Task: estimate the HSE06 result for HgMoO₄ (mercuric molybdate) in No. 15.
Answer: calculated band-gap energy 3.47 eV

Task: estimate the GW (G0W0@r2SCAN) result for SrBi₂O₆ in No. 162.
Answer: calculated minimum direct band gap 3.118 eV and optical transition energy (median) 9.004 eV

Task: estimate the SevenNet-0+D3(BJ) (machine-learned potential) result for HfTiN₂O in No. 107 (remark: without LO-TO splitting).
Answer: highest Γ-point phonon frequency 720 cm⁻¹

Q: What does GFN1-xTB (tight binding) give for corundum-type Ti2O3 in R-3c (-1.5% uniaxial strain along [1-100])?
A: The atomic volume is 9.4 Å^3/atom.
Measurements on unstrained Ti2O3 (R-3c) find a volume of 10.44 Å³/atom (diffraction).

Q: What does WC give for LaZrN₂ in No. 166?
A: The DOS near E_F (about ±0.2 eV) is 0.277 states/eV per atom and the ⟨v_F⟩ is 7.194 10⁵ m/s.

Task: estimate the DD-RSH-CAM result for ZrP₂O₆H₂ in No. 164 (on the lattice of ZrP2O6F2).
Answer: calculated band-gap energy 8.49 eV

Task: estimate the HSE06+D3 result for α-KrF2 in I4/mmm (at 4 GPa) (remark: without LO-TO splitting).
Answer: highest Γ-point phonon frequency 536 cm⁻¹

Q: What does GFN1-xTB (tight binding) give for In₃GaNAs₃ in No. 160 (at 4 GPa)?
A: The atomic volume is 22.3 Å^3/atom.

Q: What does r2SCAN give for CuCNS in No. 186 (+3.38% shear strain between [0001] and [11-20])?
A: The average electron effective mass is 0.76 m_e.

Q: What does r2SCAN give for MnRu₄Pb₃ in No. 139?
A: The DOS near E_F (about ±0.4 eV) is 0.612 states/eV per atom, the arithmetic mean of the Voigt and Reuss shear moduli is 51.48 GPa, the isotropic Young's modulus in the Voigt–Reuss–Hill (VRH) scheme is 139.8 GPa, the largest normal-mode wavenumber at the simulation cell's Brillouin-zone center is 206.4 cm⁻¹, the maximum atom-resolved spin moment is 4.054 Bohr magnetons and the VRH Poisson's ratio is 0.358.

Q: What does PET-MAD-S 1.6 (machine-learned potential) give for La₄AsPTe₂ in No. 25 (-3% biaxial strain in the (001) plane, other dimensions held)?
A: The strain-induced change in total energy is 24.83 meV atom⁻¹ and the average in-plane normal stress (+ tensile, − compressive) is -4.600 GPa.

Task: estimate the PBEsol result for MnPd11 in Immm (spins ferromagnetic).
Answer: DOS near E_F (about ±0.4 eV) 1.456 states/eV per atom, spin polarization ratio near the Fermi energy 9.02 % and maximum atom-resolved spin moment 3.880 Bohr magnetons

Task: estimate the HSE06+D3 result for C22H14N2 in P21/c (at 1 GPa).
Answer: calculated band-gap energy 2.83 eV

Task: estimate the MACE-MPA-0+D3(BJ) (machine-learned potential) result for BiAsOS2 in P4/nmm.
Answer: E_form -0.71 eV/atom

Task: estimate the r2SCAN result for Ga₂ZrO₅ in No. 63.
Answer: E_form -2.65 eV/atom

Q: What does DD-r2SCANH give for SBr₃ in No. 8?
A: The calculated minimum direct band gap is 2.912 eV.

Task: estimate the r2SCAN+rVV10 result for C₂H₇N₃S₂ in No. 2.
Answer: atomic volume 9.6 Å^3/atom

Task: estimate the PBEsol result for La₆Co₂Ni in No. 162.
Answer: minimum optical phonon frequency ω_min at the Γ point (imaginary modes negative) 41.78 cm⁻¹

Task: estimate the LDA result for GeTe (germanium(II) telluride) in No. 51.
Answer: DOS near E_F (about ±0.2 eV) 0.251 states/eV per atom and ⟨v_F⟩ 4.045 10⁵ m/s

Task: estimate the HSE06+D3 result for Ga₇AlSe₅S₃ in No. 156 (+2.25% shear strain between [1-100] and [11-20]).
Answer: calculated minimum direct band gap 2.280 eV, strain-induced change in total energy 1.564 meV atom⁻¹ and shear stress 0.899 GPa

Task: estimate the AM05 result for Ba₄CuAgSi₆ in No. 42.
Answer: DOS near E_F (about ±0.4 eV) 0.365 states/eV per atom

Task: estimate the PBEsol result for Cs₂ZnClI₃ in No. 71.
Answer: speed of sound (shear waves, polycrystal) 1.022 km/s and Θ_D (elastic) 100.8 K

Q: What does HSE06+D3 give for Hf4SnS3Se7 in P3m1 (+0.8% uniaxial strain along [1-100])?
A: The calculated band-gap energy is 0.97 eV.

Q: What does HSE12s give for Ba₂ZrGeO₆ in No. 123?
A: The strong-absorption onset (α = 10 μm⁻¹) is 6.147 eV, the spectral reflectance at 589 nm is 11.46 %, the n(589 nm) is 2.024, the absorption index k at 589 nm is 0.000, the n(193 nm) is 2.658 and the absorption index k at 193 nm is 0.276.

Q: What does r2SCAN give for Sr2PtAl in R3m (+2.4% biaxial strain in the (0001) plane)?
A: The lattice strain perpendicular to the (0001) planes is -2.157 %.

Task: estimate the PBEsol result for KAlSeTe in No. 24.
Answer: atomic volume 31.9 Å^3/atom

Task: estimate the PBEsol result for AuCu2Sn3 in P63/mmc.
Answer: atomic volume 19.6 Å^3/atom

Task: estimate the revTPSS result for In₄GaP₃As₂ in No. 44 (remark: doubtful: it includes the strain energy of another functional's geometry).
Answer: E_form -0.18 eV/atom

Q: What does WC give for In₅GaP₆ in No. 156 (-2% biaxial strain in the (0001) plane)?
A: The calculated minimum direct band gap is 0.469 eV.

Task: estimate the GAM result for Hf₅C₄P in No. 71.
Answer: DOS near E_F (about ±0.2 eV) 0.164 states/eV per atom

Q: What does PBEsol give for Co3AuIn5Sn3 in Cm?
A: The atomic volume is 20.0 Å^3/atom.

Q: What does SevenNet-0 (machine-learned potential) give for Pb2ZnWO6 in I4/m (at 6 GPa)?
A: The atomic volume is 12.8 Å^3/atom.